Na2TaNbO6 in R3, no. 146, uniaxial strain ∥ [0001]: +1% by PBE => avg. transverse strain εT -0.232 %
ZrWN2 in P-6 by r2SCAN => unit-cell parameter a 5.273 Å, lattice constant c 5.863 Å, mass density 10.69 g/cm^3, mean nearest-neighbor separation 2.102 Å
NbW2Mo2 in Fmmm, no. 69, under biaxial strain of -1% in the (100) plane by PBEsol => mean atomic volume 15.7 Å^3/atom
Sn2SSe, sheet, +2.4% uniaxial strain along a shortest lattice vector, other dimensions held by rev-vdW-DF2 (remark: doubtful) => E_vac − E_CBM 3.63 eV
Na6Li2Ni5O10 in Cm, no. 8 by PBE+U => ΔEf -1.38 eV atom⁻¹
HfZrTi2Si4 in Pm, no. 6, uniaxial strain ∥ [010]: +1.5% by PBEsol => strain energy 2.103 meV atom⁻¹, tension-positive uniaxial stress 3.017 GPa
Zr2TaNbSi4 in P2/m, no. 10, under biaxial strain of -1% in the (100) plane by r2SCAN => mean atomic volume 18.1 Å^3/atom
ordered Si0.5Ge0.375Sn0.125 in P3m1, no. 156 by PBEsol => calculated band gap 0.00 eV
ZnCdNi4O8 in I-4m2, no. 119 by PBE => DOS within ~0.4 eV of EF 0.489 states/eV per atom, spin polarization around the Fermi energy 82.82 %, maximum site-projected spin moment 0.772 μ_B
La4Y2O9 in C2/m, no. 12, biaxially strained by +3% in the (001) plane, cell otherwise fixed by MACE-MPA-0 (machine-learned potential) => strain energy 18.67 meV atom⁻¹, average in-plane stress (σxx + σyy)/2 (tensile > 0) 5.797 GPa
CuAl2-type CrSb2, FM ordering by LDA => DOS within ~0.4 eV of EF 0.723 states/eV per atom, spin polarization around the Fermi energy 23.31 %, maximum site-projected spin moment 2.200 μ_B [observed: CrSb2 (Pnnm): ordered moment 1.94 μB (for Cr, by neutron diffraction)]
PbBi2SnO6 in P4/mmm, no. 123 by PBEsol => ΔEf -0.90 eV atom⁻¹
α-Cr2O3, uniaxial strain ∥ [0001]: -0.75% by PBEsol => mean atomic volume 9.3 Å^3/atom [observed: unstrained Cr2O3 (R-3c): volume 9.62 Å³/atom (diffraction)]
CsMn2P2 in I4/mmm, no. 139, FM ordering by r2SCAN (remark: doubtful: it includes the strain energy of another functional's geometry) => ΔEf -0.54 eV atom⁻¹
Si5C3 in Cm, -1.6% biaxial strain in the (001) plane by r2SCAN => largest Si–ligand distance in the first coordination shell 2.264 Å, strain along the (001) plane normal 1.097 %
Bi2Te3 in R-3m by PBEsol+D3(BJ) => mean atomic volume 32.6 Å^3/atom [observed: volume 33.87 Å³/atom (diffraction)]